Computed values

Within AM05, MnCoC2O6 [No. 148] is found to have a largest spin moment on one atom of 4.144 μB.
cubic SrZrO3 (at 4.5 GPa) was studied in rVV10, where its volume equals 14 Å³/atom. As measured, SrZrO3 (Pnma) at ambient pressure has a volume of 13.79 Å³/atom (diffraction).
Ag2Mn3VO8 [No. 166] was studied in DFT-PBEsol, where its density of states within about 0.4 eV of the Fermi level equals 0.516 states/eV per atom, its spin polarisation near the Fermi level equals 7.15 % and its largest spin moment on one atom equals 2.779 μB.
AgWO3 [No. 221] was studied in DFT (LDA), where its formation energy equals -1.7 eV/atom.